DFT results

Compound; Space group; Case; Functional; Mean atomic volume [Å³ per atom]; observed
Hf₄WCN₄; I4mm, tetragonal; -; MACE-MPA-0 (machine-learned potential); 11.5; -
ScP; P6̄m2, hexagonal; -; PBEsol; 18.9; ScP (Fm-3m): volume = 18.74 Å³/atom (diffraction)
BaRhPb3; I4mm; -; LDA; 27.6; -
Mn3Fe3PtCo; P4mm; -; r²SCAN; 13.4; -
pyrite-type GeN₂; -; -2% uniaxial strain along [111]; PET-MAD-S 1.6 (machine-learned potential); 8.4; -
Pb2CuWO6; Fm-3m; -; r²SCAN; 12.7; -
Sc₃Tl; Pm3̄m, cubic; -; LDA; 21.2; -
Sc₃Ni₂Cu; P3̄m1, trigonal; -0.8% biaxial strain in the (0001) plane; PET-OMAD-S (machine-learned potential); 15.5; -
V₃PbC; Cmcm, orthorhombic; at 4 GPa; r²SCAN; 13.9; -
CuSn₂O₃; P4mm, tetragonal; -; rev-vdW-DF2; 16.3; -
Cu₈Ge; I4/mmm, tetragonal; +1% biaxial strain in the (001) plane; PET-MAD-S 1.6 (machine-learned potential); 11.9; -
SrCd6Zn4; P-6m2; -; vdW-DF-C09; 20.3; -
Mg₂Cd₂HgTe₅; Cm, monoclinic; -; PBEsol; 34.0; -
ScIn₂Ga₂N₅; Immm, orthorhombic; -; r²SCAN; 11.2; -
Fe₃Ni; P6₃/mmc, hexagonal; at 8 GPa; PBEsol; 9.8; -
LaRuMnSi2; I-4m2; -; PBEsol; 17.0; -
ScPdNS; P4/mmm, tetragonal; -; PBEsol; 13.8; -
Ag₂Ga₂SSe₃; P1, triclinic; -; PET-OMat-S (machine-learned potential); 24.8; -
Cs₂PuCl₆; P3̄m1, trigonal; -; PBEsol; 31.5; volume = 32.26 Å³/atom (diffraction)
Ca₂HfSe₄; P2₁/m, monoclinic; -; HSE06; 28.6; -
La₂GeCl₂; R3̄m, rhombohedral; -; PET-MAD-S 1.6+D3(BJ) (machine-learned potential); 29.9; -
As₂Se₃; C2/m, monoclinic; -; rev-vdW-DF2; 23.8; volume = 23.13 Å³/atom (diffraction)
CsFe₂Sb₂; I4/mmm, tetragonal; -; PBEsol; 24.0; volume = 24.62 Å³/atom (diffraction)
CoPt2Ni9; P4/mmm; -1.6% uniaxial strain along [100]; r²SCAN; 11.4; -